| crystal | space group | method | remark | mean atomic volume [A^3/atom] | measured |
|---|---|---|---|---|---|
| CoPd$_3$Ni$_3$ | R3m | MACE-MPA-0 (machine-learned potential) | - | 13 | - |
| Nb$_3$In | P4/mmm | r2SCAN+SOC | - | 19 | Nb3In (Pm-3n): volume 18.64 Å³/atom (diffraction) |
| Ge$_2$Si$_5$C | Cm | PBEsol | - | 19 | - |
| Mg$_5$Cu$_4$Zn | P4/mmm | MACE-MPA-0 (machine-learned potential) | - | 16 | - |
| Sb$_2$Ga$_2$STe$_4$Se | Cm | r2SCAN+D3(BJ) | - | 28 | - |
| Pd$_{10}$CdNi | C2/m | PBEsol | - | 15 | - |
| Cs$_2$K$_2$TeSe | Imma | PBEsol | - | 42 | - |
| Co$_2$Al | I4/mcm | MACE-MPA-0 (machine-learned potential) | - | 12 | - |
| Ta3TiCu6Ga2 | Cm | PBEsol | doubtful: it relaxed to a cell whose proportions differ from the given one's by over 8% | 14 | - |
| LaYCu2 | Fm-3m | r2SCAN | - | 23 | - |
| Ba$_2$Au$_5$SbAs$_2$ | P$\bar{4}$m2 | r2SCAN | - | 25 | - |
| La$_2$Rh$_5$B$_4$ | Fmmm | PET-OMAD-S (machine-learned potential) | - | 14 | volume 14.17 Å³/atom (diffraction) |
| Ga$_4$B$_2$N$_4$AsP | Cm | r2SCAN | - | 12 | - |
| BaSnRhGe$_2$ | Fmm2 | PET-OMat-S (machine-learned potential) | - | 24 | - |
| MgCu$_2$SiSe$_3$Te | Cm | HSE06 | - | 24 | - |
| Sn$_2$SeSC$_2$N$_2$F$_2$ | Pmn2$_1$ | optPBE-vdW | - | 21 | - |
| BiSb3SeTe5 | Imm2 | PBEsol | - | 30 | - |
| K$_2$VBr$_6$ | C2/m | HSE06 | - | 32 | - |
| Fe5CoPdPt3 | Pmm2 | r2SCAN | - | 13 | - |
| LaPdGeN | P4/nmm | PET-MAD-S 1.6 (machine-learned potential) | - | 17 | - |
| ZrAuIn | P6$_3$/mmc | SevenNet-0 (machine-learned potential) | - | 21 | - |
| SrAuP | P-6m2 | MACE-MPA-0 (machine-learned potential) | - | 23 | - |
| TiAl$_2$ | P6$_3$/mmc | r2SCAN+rVV10 | - | 16 | TiAl2 (Cmmm): volume 16.09 Å³/atom (diffraction) |
| AtBr3 | Cmc21 | rVV10 | - | 35 | - |
| ZnBa$_2$CuO$_4$ | P4/mmm | r2SCAN | - | 18 | - |
| Ba$_2$MgS$_2$I$_2$ | I4/mmm | PBEsol | - | 31 | - |
| CsRbLi$_2$Mo$_2$O$_8$ | P3 | HSE06 | - | 19 | - |
| CoPt | P4/nmm | MEAM (force field) | - | 13 | CoPt (P4/mmm): volume 13.34 Å³/atom (diffraction) |
| Y$_4$PtCu$_3$ | Pmm2 | MACE-MPA-0 (machine-learned potential) | - | 22 | - |
| Y$_2$FeC$_2$ | C2/m | PBEsol | - | 15 | - |
| Ag3AsS4 | I-42m | PET-OMat-S+D3(BJ) (machine-learned potential) | - | 22 | Ag3AsS4 (Pmn21): volume 22.33 Å³/atom (diffraction) |
| Ag$_2$Zn$_2$InGa | Pm | PBEsol | - | 17 | - |